First-principles data

cubic VO; LAK; cell volume per atom 10.2 Å3/atom; vs experiment: volume = 8.57 Å³/atom (diffraction)
marcasite-type FeSe₂; optB86b-vdW; spin moment per Fe atom 0.00 Bohr magnetons
Cs₂SnP₂Se₆ (P2₁/c, #14); AM05; calculated min. direct gap 1.87 eV; vs experiment: band gap = 2.06 eV (monoclinic)
K₂CuNbS₄ (Fddd, #70); RPBE; lattice constant a 5.648 angstrom; b 13.903 angstrom; lattice parameter c 24.495 angstrom; vs experiment: a = 5.585, b = 13.132, c = 23.126 Å (diffraction, on the paper's own axes)
rhombohedral LaAlO₃ (R-3c, #167); HSE06+D3; calculated min. direct gap 5.45 eV; vs experiment: band gap = 5.6 eV (perovskite)
CsCeCdSe3 (Cmcm); vdW-DF3-opt2; heat of formation -1.34 eV per atom
half-Heusler HfNiSn (F-43m, #216); DFT-PBEsol; lattice constant a 6.041 angstrom; vs experiment: a = 6.08 Å (half-Heusler, synchrotron powder XRD)
K₂O₂ (Cmce, #64); SCAN; calculated bandgap 2.98 eV
1T-VSe₂ (P-3m1, #164); PBE+U; magnetization M 0.40 μ_B/atom
sillenite Bi₁₂GeO₂₀, cell and ions relaxed in r2SCAN+rVV10; DFT-r2SCAN; high-frequency relative permittivity 5.78
Cs₂Sb (Pnma, #62); PBE0; calculated bandgap 1.34 eV
VCo₃ (P6₃/mmc, #194); vdW-DF-cx; magnetization M 0.00 μ_B/atom
KOH (P2₁/c, #14); PBE0; cell volume per atom 14.1 Å3/atom; vs experiment: volume = 14.04 Å³/atom (diffraction)
CaC₂ (I4/mmm, #139); RPBE; lattice constant a 3.964 angstrom; lattice parameter c 6.447 angstrom; vs experiment: a = 3.87, c = 6.37 Å (C11, CaC2 type, form stable below 480 C)
antifluorite Li₂S; MACE-MPA-0 (a learned potential that was trained on PBE), at its own relaxed structure and not DFT's; heat of formation -1.34 eV per atom; vs experiment: formation enthalpy = -440 kJ/mol (298 K, thermochemical tables)
PtTe (R-3m, #166); DFT-r2SCAN; vL 2.79 km s⁻¹; transverse sound velocity vt 1.48 km s⁻¹; TD 165 K
C15 ScAl₂; DFT-PBEsol; lattice constant a 7.529 angstrom; vs experiment: a = 7.58 Å (powder XRD)
trirutile MgTa₂O₆; revPBE; cell volume per atom 11.9 Å3/atom; vs experiment: volume = 11.38 Å³/atom (diffraction)
CsCl-type FeAl; MACE-MPA-0 (a learned potential that was trained on PBE), at its own relaxed structure and not DFT's; heat of formation -0.32 eV per atom; vs experiment: formation enthalpy = -50 kJ/mol, or -0.26 eV/atom (thermochemical measurement)
Ti2GaN (P63/mmc); AM05; elastic constant C33 302 GPa; elastic constant C44 130 GPa; elastic constant C66 120 GPa
goslarite (ZnSO₄·7H₂O); PBE0; calculated bandgap 7.47 eV
fluorite-type PbF₂, at the r²SCAN equilibrium geometry; r2SCAN with independent particles and G0W0's gap, where absorption reaches 1 per μm (remark: by direct transitions alone, 0.16 eV above the indirect gap); calculated optical band gap 7.29 eV; vs experiment: band gap = 5.84 eV (298 K, reflectance)
monoclinic TaNi₃; RPBE; cell volume per atom 12.7 Å3/atom; vs experiment: TaNi3 (Pmmn): volume = 12.22 Å³/atom (diffraction)
Bi₂ZnB₂O₇ (Pba2, #32); vdW-DF3-opt2; B0 103 GPa
diamond cubic Si (Fd-3m); optB86b-vdW; zone-center TO phonon frequency 506 cm-1; long-wavelength LO phonon frequency ωLO 506 cm-1; vs experiment: zone-centre TO phonon = 520 cm⁻¹ (bulk, zero pressure, Raman), zone-centre LO phonon = 15.53 THz (diamond)
periclase (MgO); HSE06+D3; B0 181 GPa; vs experiment: bulk modulus = 162.8 GPa (298 K, isothermal)
CuSCN (Pbca); DFT-HSE06; cell volume per atom 17.0 Å3/atom; vs experiment: volume = 16.53 Å³/atom (diffraction)
Na₂Ti₃O₇ (P2₁/m, #11); DFT-r2SCAN (remark: without LO-TO splitting); ω_max(Γ) 910 cm-1
RbOs2O6 (Fd-3m); revPBE+D3; lattice constant a 10.182 angstrom; vs experiment: a = 10.108 Å (2 K, diffraction)
LiSrBO₃ (P2₁/c, #14), at the r²SCAN equilibrium geometry; DFT-HSE06; calculated bandgap 6.22 eV; vs experiment: LiSrBO3 (P21/c): optical gap = 5.81 eV (powder, Gd-doped phosphor study, sol-gel, diffuse reflectance)
rock salt SmS, 4f electrons treated as valence; B3LYP; calculated min. direct gap 0.73 eV; vs experiment: smallest direct gap = 0.4 eV (black (divalent) phase, single crystal, 295 K, reflectivity with Kramers-Kronig transformation)
skutterudite CoAs₃; vdW-DF2; orientation-averaged shear modulus G 65.6 GPa; orientation-averaged Young's modulus 155 GPa; Poisson's ratio of a randomly oriented polycrystal 0.181; elastic constant C11 179 GPa; elastic constant C12 31.9 GPa; elastic constant C13 31.9 GPa